Ca2Al3 (Immm)
functional: SOGGA
average volume per atom: 24 Å³ per atom

Li3PO4 (I-42m)
functional: DFT-LDA
average volume per atom: 9 Å³ per atom
experiment: Li3PO4 (Pnma): volume = 9.93 Å³/atom (diffraction)